[PBEsol+D3] F₂O₃Sr₄ [#12], (001) surface plane, 15.3-Å-thick slab: theoretical lowest direct band-gap energy E_dir = 3.873 eV
[GW (G0W0 from PBE)] CuS₂Y [#156], (112̄0) surface plane, 5.8-Å-thick slab: theoretical lowest direct band-gap energy E_dir = 2.863 eV
[r2SCAN] lead titanium oxide (PbTiO₃) [#12], (010) surface plane, 7.6-Å-thick slab: theoretical lowest direct band-gap energy E_dir = 2.908 eV
[HSE12s] gallium orthotantalate (GaTaO₄) [#12], (110) surface plane, 7.2-Å-thick slab: theoretical lowest direct band-gap energy E_dir = 5.728 eV
[r2SCAN] Cd6Se5Te [P31m], (10-10) surface, 13.1 Å film: theoretical lowest direct band-gap energy E_dir = 1.688 eV
[LDA] PbTe₄Y₂ [#12]: theoretical lowest direct band-gap energy E_dir = 0.877 eV
[HSE06] MgSn2As2 [R-3m], (11-20) surface, 4.0 Å film: theoretical lowest direct band-gap energy E_dir = 0.397 eV
[r2SCAN+rVV10] AGS (AgGaS₂) [#31], (100) surface plane, 7.8-Å-thick slab: theoretical lowest direct band-gap energy E_dir = 2.010 eV [observed: bulk AgGaS2 (I-42d): band gap 2.64 eV (optical absorption edge)]
[TASK] silver(I) nitrate (AgNO₃) [#18], (001) surface plane, 20.4-Å-thick slab: theoretical lowest direct band-gap energy E_dir = 2.963 eV
[HSE06] ordered Ga₁.₅Al₀.₅NAs [#8], (010) surface plane, 7.1-Å-thick slab: theoretical lowest direct band-gap energy E_dir = 1.445 eV
[HSE06] Hf2NiSi2 [P4/mbm], (100) surface, 6.1 Å film: theoretical lowest direct band-gap energy E_dir = 0.311 eV
[HSE06] CaO₂Zn [#62], (001) surface plane, 10.7-Å-thick slab: theoretical lowest direct band-gap energy E_dir = 3.546 eV
[HSE12+SOC] Ba₂IP [#166], (112̄0) surface plane, 11.7-Å-thick slab: theoretical lowest direct band-gap energy E_dir = 1.906 eV
[HSE06+D3] Pt3TeS4Se [R3]: theoretical lowest direct band-gap energy E_dir = 1.255 eV
[HSE12] MgPbSe₂ [#12], (100) surface plane, 10.1-Å-thick slab: theoretical lowest direct band-gap energy E_dir = 1.287 eV
[PBEsol] CuLa₃O₆ [#10], (110) surface plane, 6.3-Å-thick slab: theoretical lowest direct band-gap energy E_dir = 0.962 eV
[r2SCAN+D3(BJ)] ordered Sb₂S₁.₅Se₁.₅ [#26]: theoretical lowest direct band-gap energy E_dir = 1.248 eV [observed: Sb2S1.5Se1.5 (alloy, Pnma): band gap 1.33 eV (nanostructure, optical absorption)]
[HSE06] AuCsTe [#51]: theoretical lowest direct band-gap energy E_dir = 1.860 eV
[vdW-DF3-opt1] Al₂Ge₂O₈Sr [#147]: theoretical lowest direct band-gap energy E_dir = 3.920 eV
[HSE06] HIOPb [#12], 2D sheet, 1L: theoretical lowest direct band-gap energy E_dir = 3.601 eV
[r2SCAN+D3(BJ)] ordered HfS₀.₂Se₁.₆Te₀.₂ [#8]: theoretical lowest direct band-gap energy E_dir = 1.107 eV
[HSEsol] scheelite-type IO₄Rb, (001) surface plane, 6.5-Å-thick slab: theoretical lowest direct band-gap energy E_dir = 4.884 eV
[HSEsol] ordered In₀.₂₅Al₀.₇₅As₀.₂₅Sb₀.₇₅ [#8]: theoretical lowest direct band-gap energy E_dir = 0.990 eV
[TASK] AlAuLiSc [#216], (110) surface plane, 4.5-Å-thick slab (remark: doubtful: the gap is so narrow that the bands may be crossed or inverted): theoretical lowest direct band-gap energy E_dir = 0.190 eV
[TASK] PtS2Cl2 [C2/m], sheet, 4 layers: theoretical lowest direct band-gap energy E_dir = 0.875 eV
[HISS] MgO₃Zn₂ [#164], (112̄0) surface plane, 9.0-Å-thick slab: theoretical lowest direct band-gap energy E_dir = 3.136 eV [observed: MgO3Zn2 (alloy, P63mc): band gap 3.99 eV (film, optical transmission)]
[HSE06] strontium selenite (SrSeO₃) [#62]: theoretical lowest direct band-gap energy E_dir = 5.476 eV
[MS1] CsO [Cmce], (110) surface, 13.3 Å film: theoretical lowest direct band-gap energy E_dir = 1.165 eV
[HSE06] Br₆CaCsSb [#149], (112̄0) surface plane, 14.7-Å-thick slab: theoretical lowest direct band-gap energy E_dir = 3.805 eV
[sX-LDA] AuFrSe [#63], (100) surface plane, 3.6-Å-thick slab: theoretical lowest direct band-gap energy E_dir = 1.764 eV
[HSE06] Be₂SSe₄Zn₃ [#119], (100) surface plane, 5.7-Å-thick slab: theoretical lowest direct band-gap energy E_dir = 3.114 eV
[PBEsol] Ti2Pt2InBi [I-42d]: theoretical lowest direct band-gap energy E_dir = 0.692 eV